half-Heusler lithium zinc nitride (+0.5% [111] uniaxial strain) was studied in PET-OMat-S+D3(BJ) (machine-learned potential), where its V/N equals 9.5 A^3/atom. As measured, unstrained LiZnN (F-43m) has a volume of 9.67 Å³/atom (diffraction).

tetragonal Ni2Ta3 (I4/mmm) was studied in PET-OMat-S (machine-learned potential), where its bulk modulus equals 194 GPa.